{"formula": "rock-salt yttrium monoarsenide", "xc": "GGA-PBE", "volume per atom [Å^3/atom]": 24.8, "experiment": "volume 24.21 Å³/atom (diffraction)"}
{"formula": "Ge2 S1 Se1", "sg": "No. 31", "case": "pressurized to 1.5 GPa", "xc": "rVV10", "volume per atom [Å^3/atom]": 22.5}
{"formula": "N2 Nb1 O1 Sc1", "sg": "No. 65", "case": "uniaxial strain ε = +1% along [010]", "xc": "GGA-PBE", "d_max from Sc to its first coordination shell [angstrom]": 1.878, "mean lateral strain ε_lat [%]": -0.364}
{"formula": "cubic hafnium(IV) oxide", "sg": "No. 225", "xc": "DFT-LDA", "longitudinal wave velocity of the polycrystalline aggregate [km/s]": 6.386, "transverse elastic wave velocity in the polycrystal [km/s]": 3.362, "θ_D from the mean sound velocity [K]": 514.0, "experiment": "HfO2 (P21/c): Debye temperature 484 K (polycrystal, from elastic constants, from sonic-resonance elastic moduli)"}